Q: What does LAK give for MgPt2In in I4/mmm (under biaxial strain of +1.5% in the (001) plane)?
A: The density of states within about 0.2 eV of the Fermi energy is 0.326 states/eV per atom and the average vF is 8.256 10⁵ m/s.

Q: What does rVV10 give for SnPt2SSe5 in P3m1?
A: The elastic stiffness c33 is 36.41 GPa, the elastic stiffness c44 is 14.73 GPa and the VRH Poisson's ratio is 0.285.

Task: estimate the M11 result for 3R-MoSe2 (uniaxial strain ∥ [11-20]: -1%).
Answer: theoretical Eg 5.55 eV
Measurements on MoSe2 (3-layer polytype, R3m) find an optical gap of 1.4 eV (nanostructure, 2 layers, 4 K, photoluminescence).

Task: estimate the DFT-PBEsol result for Pb3GeSi6 in R3m.
Answer: theoretical Eg 0.00 eV

Task: estimate the r²SCAN+rVV10 result for Ru2Al3 in P-3m1.
Answer: density of states within about 0.2 eV of the Fermi energy 0.344 states/eV per atom

Task: estimate the PET-OMat-S (machine-learned potential) result for Fe6Co2NiPd3 in C2/m.
Answer: GH 68.62 GPa, VRH Young's modulus 180.0 GPa, largest normal-mode wavenumber at the simulation cell's Brillouin-zone center 284.5 1/cm, energy of mixing ΔE_mix (reference states: Fe2NiPd and Fe2CoPd, both in space group Cmmm) 0.907 meV/atom, VRH Poisson's ratio 0.311 and polycrystalline longitudinal elastic wave velocity vl 5.248 km s⁻¹

Q: What does DFT (r2SCAN) give for MoP2 in Cmc21 (under biaxial strain of +1% in the (100) plane)?
A: The distance from molybdenum to the furthest atom in its first coordination sphere is 2.537 angstrom and the (100) out-of-plane strain is -0.584 %.

Task: estimate the optB88-vdW result for HfTiMoZn in P4mm.
Answer: theoretical Eg 0.00 eV

Task: estimate the DFT-PBEsol result for Pt5Zn in Cmmm.
Answer: bulk modulus B 260 GPa

Task: estimate the SevenNet-l3i5+D3(BJ) (machine-learned potential) result for ScGaAl2N4 in Cm (-3% uniaxial strain along [001]).
Answer: V/N 11.5 Å^3/atom

Task: estimate the BEEF-vdW result for rhombohedral BaTiO3 (+1.6% biaxial (11-20) strain at constant perpendicular cell length).
Answer: energy difference ΔE with respect to the unstrained lattice 4.019 meV/atom and average in-plane stress (tensile positive) 3.166 GPa

Q: What does DFT (r2SCAN) give for PtNO2F6 in Cmmm?
A: The total magnetic moment per atom is 0.10 Bohr magnetons per atom.

Task: estimate the DFT-PBEsol result for BeGeN2 in I-42d.
Answer: ΔHf -0.74 eV per atom

Task: estimate the optB88-vdW result for HfPt3S8 in P-3m1 (+3% biaxial (0001) strain at constant perpendicular cell length).
Answer: energy difference ΔE with respect to the unstrained lattice 23.88 meV/atom and average in-plane stress (tensile positive) 6.050 GPa

Task: estimate the DFT (r2SCAN) result for Ti2SiGe in Amm2.
Answer: V/N 15.3 Å^3/atom

Task: estimate the optB88-vdW result for Cd3Sn2SeTe4 in I4mm (remark: doubtful: it includes the strain energy of another functional's geometry).
Answer: ΔHf -0.32 eV per atom

Q: What does hybrid DFT (HSE06) give for Pb3Sn2SeTe4 in I4mm (uniaxial strain ∥ [100]: +1.2%)?
A: The theoretical lowest direct bandgap is 0.562 eV, the energy difference ΔE with respect to the unstrained lattice is 0.790 meV/atom and the applied uniaxial stress (σ > 0 for tension) is 0.637 GPa.

Q: What does PET-OMAD-S (machine-learned potential) give for Si6CSn2Ge3 in C2?
A: The ΔHf is 0.16 eV per atom.

Task: estimate the MS2 result for CuPt-ordered GaAlAs2 (under 0.5 GPa pressure).
Answer: V/N 22.8 Å^3/atom

Task: estimate the DFT-PBEsol result for Ti2GaSn in I-4m2.
Answer: ΔHf -0.43 eV per atom

Q: What does DFT-PBEsol give for SrAuSi in I-4m2?
A: The V/N is 23.6 Å^3/atom.

Q: What does r²SCAN+rVV10 give for SnO in Pmn21?
A: The V/N is 19.0 Å^3/atom.
Measurements on SnO (P4/nmm) find a volume of 17.46 Å³/atom (diffraction).

Task: estimate the hybrid DFT (HSE06) result for Sr4Mg4Si3Ge in Pm.
Answer: V/N 25.4 Å^3/atom

Q: What does DFT-PBEsol give for InGa2AlAs4 in I-42m?
A: The lowest optical-branch frequency at the BZ center (negative for an imaginary mode) is 65.39 1/cm.